{"formula": "C16H4F10N4", "sg": "P-1", "observed": "volume = 10.82 Å³/atom (100 K, diffraction)", "xc": "r²SCAN+rVV10", "mean atomic volume [Å3/atom]": 10.3}
{"formula": "K3NiO2", "sg": "P4_2/mnm", "observed": "K3NiO2 (P41212): volume = 21.34 Å³/atom (diffraction)", "xc": "PBEsol", "mean atomic volume [Å3/atom]": 20.8}
{"formula": "Ge4SiC5", "sg": "R3m", "case": "at 4 GPa", "xc": "rev-vdW-DF2", "mean atomic volume [Å3/atom]": 12.2}
{"formula": "Cu6GeSc2", "sg": "C2/m", "case": "at 3 GPa", "xc": "r2SCAN", "mean atomic volume [Å3/atom]": 14.0}
{"formula": "O3-NaCoO2", "sg": "R-3m", "case": "-1% uniaxial strain along [1-100]", "xc": "PET-OMat-S (machine-learned potential)", "mean atomic volume [Å3/atom]": 9.6}
{"formula": "orthorhombic dichromium boride", "observed": "Cr2B (I4/mcm): volume = 9.67 Å³/atom (diffraction)", "xc": "SevenNet-l3i5 (machine-learned potential)", "mean atomic volume [Å3/atom]": 9.4}
{"formula": "Kr", "sg": "Fm-3m", "xc": "vdW-DF3-opt2", "mean atomic volume [Å3/atom]": 43.9}
{"formula": "Ni7Pt", "sg": "Cmmm", "case": "+0.8% biaxial strain in the (001) plane", "xc": "MEAM (force field)", "mean atomic volume [Å3/atom]": 11.5}
{"formula": "ordered AlP0.2Sb0.8", "sg": "I-4", "case": "at 3 GPa", "xc": "SCAN", "mean atomic volume [Å3/atom]": 26.1}
{"formula": "Fe2Ir2Si2TiZr", "sg": "P-4m2", "xc": "PET-OMat-S (machine-learned potential)", "mean atomic volume [Å3/atom]": 13.8}
{"formula": "pyrite-type SiP2", "sg": "Pa-3", "observed": "volume = 15.28 Å³/atom (diffraction)", "xc": "TM", "mean atomic volume [Å3/atom]": 15.1}
{"formula": "Hf2S", "sg": "P63/mmc", "case": "-0.8% uniaxial strain along [1-100]", "xc": "MACE-MPA-0 (machine-learned potential)", "mean atomic volume [Å3/atom]": 19.5}
{"formula": "CoPd2Pt2", "sg": "I4/mmm", "case": "at 15 GPa", "xc": "LAK", "mean atomic volume [Å3/atom]": 14.3}
{"formula": "Bi3Cu2Ge2P", "sg": "C2", "xc": "PBEsol", "mean atomic volume [Å3/atom]": 25.6}
{"formula": "Y3Ru2Zn4", "sg": "C2/m", "xc": "PET-OMat-S (machine-learned potential)", "mean atomic volume [Å3/atom]": 19.7}
{"formula": "Ge2Mn2Tm", "sg": "I4/mmm", "xc": "PET-OMat-S (machine-learned potential)", "mean atomic volume [Å3/atom]": 16.5}
{"formula": "pyrite platinum pernitride", "case": "+0.8% biaxial strain in the (001) plane", "xc": "r2SCAN", "mean atomic volume [Å3/atom]": 9.5}
{"formula": "Sr2Ni3ZnGa4", "sg": "P-4m2", "xc": "PBEsol", "mean atomic volume [Å3/atom]": 17.8}
{"formula": "C6H14N2Te10", "sg": "P-1", "case": "-0.8% uniaxial strain along [100]", "xc": "rVV10", "mean atomic volume [Å3/atom]": 17.8}
{"formula": "SSeTe2Zn4", "sg": "P-4m2", "xc": "PBEsol", "mean atomic volume [Å3/atom]": 24.3}
{"formula": "Ga8HfMn3", "sg": "P3m1", "case": "at 3 GPa", "xc": "r2SCAN", "mean atomic volume [Å3/atom]": 15.7}
{"formula": "C17H22O5S", "sg": "P1", "case": "at 1.5 GPa", "observed": "C17H22O5S (P1) at ambient pressure: volume = 9.11 Å³/atom (100 K, diffraction)", "xc": "HSE06+D3(BJ)", "mean atomic volume [Å3/atom]": 8.2}
{"formula": "Au3BiTe4", "sg": "I4/mmm", "xc": "PET-MAD-S 1.6 (machine-learned potential)", "mean atomic volume [Å3/atom]": 26.6}
{"formula": "Al2N2Ti3V", "sg": "P-3m1", "case": "P-3m1 order with 17% unlike pairs", "xc": "PBEsol", "mean atomic volume [Å3/atom]": 12.6}
{"formula": "Ag2AsCuTe4", "sg": "I-4", "xc": "PBEsol", "mean atomic volume [Å3/atom]": 28.8}
{"formula": "zinc diphosphide", "sg": "Pna2_1", "case": "at 10 GPa", "observed": "ZnP2 (P41212) at ambient pressure: volume = 19.99 Å³/atom (diffraction)", "xc": "HSE06", "mean atomic volume [Å3/atom]": 17.9}
{"formula": "carbon tetrafluoride phase II", "case": "at 4 GPa", "observed": "CF4 (C2/c) at ambient pressure: volume = 13.28 Å³/atom (diffraction)", "xc": "SevenNet-0+D3(BJ) (machine-learned potential)", "mean atomic volume [Å3/atom]": 10.9}
{"formula": "rutile-type PdF2", "sg": "P42/mnm", "observed": "volume = 13.64 Å³/atom (diffraction)", "xc": "WC", "mean atomic volume [Å3/atom]": 13.4}
{"formula": "AsSb", "sg": "P6_3/mmc", "observed": "AsSb (R-3m): volume = 25.35 Å³/atom (diffraction)", "xc": "r²SCAN+D3(BJ)", "mean atomic volume [Å3/atom]": 24.4}
{"formula": "Al5Co2Nb", "sg": "I4/mmm", "xc": "N12", "mean atomic volume [Å3/atom]": 13.3}
{"formula": "36H-silicon carbide", "case": "-2.25% biaxial strain in the (0001) plane", "observed": "unstrained SiC (P3m1): volume = 10.33 Å³/atom (diffraction)", "xc": "HSE06", "mean atomic volume [Å3/atom]": 9.9}
{"formula": "Ca2S6Sc3", "sg": "C2/m", "xc": "PBEsol", "mean atomic volume [Å3/atom]": 20.7}